Simulation summary

Hg6SSe2Te3 (P3m1, No. 156) | PET-OMAD-S (machine-learned potential) | elastic constant C44 10.54 GPa | Poisson's ratio (Hill average) 0.374 | longitudinal speed of sound in a polycrystal 2.785 km/s | transverse speed of sound in a polycrystal 1.249 km/s | elastic Debye temperature 133.4 K
ScPO4 (Cmmm, No. 65) | vdW-DF3-opt2 | volume 9.7 Å³/atom; vs measured: ScPO4 (I41/amd): volume 10.43 Å³/atom (diffraction)
Hf2CrIn (P4/mmm, No. 123) | HSE | elastic constant C13 92.43 GPa | elastic constant C33 168.0 GPa | elastic constant C44 32.39 GPa | Poisson's ratio (Hill average) 0.343 | longitudinal speed of sound in a polycrystal 4.027 km/s | transverse speed of sound in a polycrystal 1.969 km/s
RbKAgAs (P21/m, No. 11) | MACE-MPA-0 (machine-learned potential) | energy of formation -0.38 eV/atom
Ti2PtS4Se2 (P3m1, No. 156) | vdW-DF3-opt1 | volume 19.5 Å³/atom
Zr2VIn3 (R-3m) | AM05 (remark: doubtful: it includes the strain energy of another functional's geometry) | energy of formation -0.10 eV/atom
Nb2PtAu (P4/mmm, No. 123) | LDA | lowest optical phonon at the zone centre (negative if imaginary) 70.61 cm⁻¹
LiCd2AlSe4 (I-4), at 2 GPa | DSH | calculated smallest direct gap 3.359 eV